| formula | space group | case | functional | calculated bandgap energy [eV] | experimental value |
|---|---|---|---|---|---|
| Rb2NiF6 | Fm-3m | - | LDA+U | 2.20 | - |
| Bi$_2$SrO$_6$ | P$\bar{3}$1m, no. 162 | - | HSE06@PBE | 2.75 | band gap 1.93 eV (PbSb2O6 type) |
| AsAl$_2$BN$_4$ | Cm, no. 8 | - | HSE06@PBE | 1.63 | - |
| Li3N | P6/mmm | - | PBE+D3(BJ) | 1.10 | band gap 2.2 eV (300 K) |
| hexagonal BaTiO3 | P63/mmc | - | WC | 1.78 | BaTiO3 (P4mm): band gap 3.1 eV (undoped, approximate) |
| TaMo | Pm-3m | - | optB88-vdW | 0.00 | - |
| ZrSn$_2$Te$_3$S$_2$Se | P3m1, no. 156 | - | DFT (LDA) | 0.00 | - |
| Sn$_3$TiS$_4$Se$_4$ | C2/m, no. 12 | +2% biaxial strain in the (010) plane | DFT-PBEsol | 0.00 | - |
| GaInN$_2$ | Pmn2$_1$, no. 31 | +2% biaxial strain in the (001) plane | PBE0@PBE | 1.85 | In0.5Ga0.5N (alloy, wurtzite, P63mc): band gap 1.75 eV (film, 295 K, optical absorption) |
| α-GaLiO$_2$ | - | -1.5% uniaxial strain along [0001] | DFT-r2SCAN | 4.77 | unstrained GaLiO2 (Pna21): band gap 5.6 eV (powder, optical band gap) |
| Ca3Mn2O7 | Cmcm | -3.6% uniaxial strain along [001], other dimensions held | DFT-PBE | 0.56 | unstrained Ca3Mn2O7 (Cmc21): band gap 1.29 eV (polycrystal, 295 K, diffuse reflectance) |
| WSSe | - | 2D form | DFT-PBEsol | 1.82 | - |
| Mg2Ti3O8 | P63mc | +1.5% uniaxial strain along [0001], other dimensions held | DFT-PBEsol | 2.76 | - |
| Zr$_2$Hf$_2$CN$_3$ | R$\bar{3}$m, no. 166 | +1.5% biaxial strain in the (0001) plane | DFT-PBE | 0.00 | - |
| AlPbS$_2$F | P4/mmm, no. 123 | +6.75% shear strain between [001] and [100] | PBE+D3 | 0.27 | - |
| ZnPbSSe | R3m, no. 160 | on the lattice of PbCdSSe | PBEsol0 | 2.58 | - |
| Ag2In | Cm | - | DFT (LDA) | 0.00 | - |
| CsPbCl3 | I4/mcm | on the lattice of CsPbBr3 | DFT-PBE | 2.54 | - |
| α-anhydrous cadmium sulfate | - | -1.5% [001] uniaxial strain | PBE0@PBE | 5.69 | - |
| willemite-II Si$_3$N$_4$ | - | - | PBE0@PBE | 6.24 | Si3N4 (amorphous): band gap 5.0 eV (298 K) |
| LiCH3O3 | Pna21 | - | PBEsol0 | 7.88 | - |
| β-cristobalite SiO$_2$ | I$\bar{4}$2d, no. 122 | +1% biaxial strain in the (001) plane | GW (G0W0@PBE) | 8.80 | unstrained SiO2 (phase not stated): band gap 9.0 eV (300 K) |
| Fe$_2$CdSr$_3$O$_6$ | C2/m, no. 12 | +1.6% biaxial strain in the (100) plane | PW91 | 0.00 | - |
| SnMoS$_4$ | - | 2D form, on the lattice of VSnS4 | HSE03 | 0.00 | - |